Al2NbO8Ta (P2, no. 3); DFT (PBEsol); crystallographic density Dx 6.282 g/cm³; mean nearest-neighbour distance 1.896 Å; a-axis lattice constant 4.534 Å; unit-cell parameter b 5.450 Å; length of lattice vector c 4.878 Å; lattice angle β of the conventional cell 91.58 deg
NbMoN2 (P-6m2), at 2.5 GPa; MACE-MPA-0 (machine-learned potential); lowest ω_opt(Γ) (< 0 if imaginary) 177.6 cm-1
AlAsO4 (I-4); DFT (PBE); atomic volume 17.0 Å3/atom; vs observed: AlAsO4 (P3121): volume = 13.63 Å³/atom (293 K, diffraction)
BrMgNZn (R3m, no. 160), under 0.5 GPa pressure; r²SCAN+D3(BJ); atomic volume 14.6 Å3/atom